How well do first-principles methods describe NbOTe4Cl4 (P-1)?

Volume. Calculations give 28.89 Å³/atom with r²SCAN+rVV10. In the lab it is 28.48 Å³/atom (200 K, diffraction).